Computed values

formula  symmetry  system  theory  remark  result  observed
monoclinic AlScSi2O7  C2, #5  -  DFT (LDA)  -  average electron effective mass 1.54 m_0  -
fluorite-type Al2Cu  Fm-3m  +1.5% biaxial strain in the (001) plane  EAM (force field)  without LO-TO splitting  highest-frequency Γ mode without LO–TO splitting 320 cm^-1  -
dyscrasite (Ag3Sb)  Pmm2, #25  -0.5% biaxial strain in the (001) plane  DFT-PBEsol  doubtful  ΔE vs. the undeformed cell 0.367 meV/atom  -
ordered MoS1.5Te0.5  -  2D form, -1.5% biaxial strain in its plane  DFT-r2SCAN  -  average electron effective mass 0.92 m_0  -
Ti3SnSe8  -  sheet, +1% biaxial strain in its plane  DFT-PBEsol  -  workfunction 5.3 eV  -
Sn3SiGe4  Cm  -2.25% uniaxial strain along [010], other dimensions held  DFT-PBEsol  -  electronic DOS in a window of about ±0.2 eV centered on the Fermi energy 0.124 states/eV per atom; ΔE vs. the undeformed cell 4.318 meV/atom; uniaxial normal stress (compression negative) -2.157 GPa  -
rhombohedral B2NP  R3m, #160  -  GFN1-xTB (tight binding)  -  m_h* (harmonic average over directions) 0.321 m_0; Hill-averaged shear modulus G_H 170.8 GPa; Hill Young's modulus E_H 404.6 GPa; elastic stiffness constant C11 412.4 GPa; elastic stiffness constant C12 83.84 GPa  -
orthorhombic ordered W0.5Mo0.5  Cmmm, #65  -2% biaxial strain in the (001) plane  EAM (force field)  -  cell volume per atom 15 Å³ per atom  -
Ag3AsSe3  R3c  -  DFT-r2SCAN  -  calculated bandgap 1.0 eV  -
monoclinic In (indium)  C2/m, #12  -  DFT-PBEsol  -  mean bond length between the In site and its 6 nearest neighbours 3.194 Å  -
Ga8P5Bi2Sb  R3m  -  DFT-PBEsol  -  electronic DOS in a window of about ±0.4 eV centered on the Fermi energy 0.122 states/eV per atom  -
SnTiSe3Te  P21/m  -  SevenNet-0 (machine-learned potential)  doubtful: it includes the strain energy of another functional's geometry  formation energy per atom -0.7 eV atom⁻¹  -
tetragonal Ni2YbSiGe  I4mm, #107  -  DFT-r2SCAN  4f levels left out  calculated bandgap 0.0 eV  -
3R-molybdenum disulfide  R3m, #160  at 2 GPa  DFT (LDA)  -  cell volume per atom 16 Å³ per atom  MoS2 (R3m) at ambient pressure: volume = 17.61 Å³/atom (diffraction)
rhombohedral Al2Cu3Ag3  R-3m, #166  -3.6% biaxial strain in the (0001) plane, other dimensions held  DFT-PBEsol  doubtful: the k-mesh, or the interpolation on it, may be too coarse  electronic DOS in a window of about ±0.2 eV centered on the Fermi energy 0.262 states/eV per atom  -
trigonal ordered MgS0.5Te0.375Se0.125  P3m1, #156  -  DFT-PBE  doubtful  m_h* (harmonic average over directions) 0.503 m_0  -
CaCuOS  Cmcm  -  DFT-PBE  -  cell volume per atom 16 Å³ per atom  -
rhombohedral AlInO3  R3c, #161  +1% biaxial strain in the (11-20) plane  DFT-PBEsol  -  average electron effective mass 0.28 m_0  -
tetragonal Al2BiLaO6  I-42m, #121  -1.5% uniaxial strain along [001], other dimensions held  LAK  -  calculated bandgap 3.3 eV  -
HfZrN2  R-3m  -2.25% biaxial strain in the (0001) plane, other dimensions held  DFT-r2SCAN  -  electronic DOS in a window of about ±0.2 eV centered on the Fermi energy 0.281 states/eV per atom; mean Fermi velocity ⟨v_F⟩ 8.976 10⁵ m/s  -
tetragonal PbAl2GaMn2  P4mm, #99  on the lattice of Mn2GaAl2Ge  r2SCAN+rVV10  -  calculated bandgap 0.0 eV  -
cubic HfBr4 (hafnium tetrabromide)  P-43m, #215  -  r2SCAN+rVV10  -  cell volume per atom 36 Å³ per atom  -
rock salt hafnium nitride  -  -  DFT (LDA)  without LO-TO splitting  highest-frequency Γ mode without LO–TO splitting 522 cm^-1  -
berthierite (FeSb2S4)  Pnma  -1.2% biaxial strain in the (001) plane  DFT-r2SCAN  -  cell volume per atom 20 Å³ per atom  unstrained FeSb2S4 (Pnma): volume = 21.77 Å³/atom (diffraction)
orthorhombic ordered Hf0.5Ti0.5Si0.5Ge0.5  Pmmm, #47  -  DFT-PBEsol  -  formation energy per atom -0.5 eV atom⁻¹  -
orthorhombic Al2ScGaO6  Imm2, #44  -  MACE-MPA-0 (machine-learned potential)  -  cell volume per atom 10 Å³ per atom  -
tetragonal BiNb  I4_1md, #109  +0.8% biaxial strain in the (001) plane  PET-MAD-S 1.6 (machine-learned potential)  -  cell volume per atom 23 Å³ per atom  -
monoclinic GaSc2YN4  Cm, #8  -  DFT-PBEsol  -  m_h* (harmonic average over directions) 0.616 m_0  -
orthorhombic AlRuAuIr  Pmmm, #47  at 9 GPa  DFT-PBEsol  -  cell volume per atom 14 Å³ per atom  -
cubic HgLiCl3  Pm-3m, #221  -  TPSS  -  electronic DOS in a window of about ±0.2 eV centered on the Fermi energy 0.059 states/eV per atom  -
monoclinic Ga6AsSb5  Pm, #6  on the lattice of In6AsSb5  DFT-PBEsol  doubtful  electronic DOS in a window of about ±0.4 eV centered on the Fermi energy 0.105 states/eV per atom  -
cubic barium titanate  Pm-3m, #221  -  optB88-vdW  -  bulk modulus K 169 GPa  bulk modulus = 200 GPa (cubic perovskite)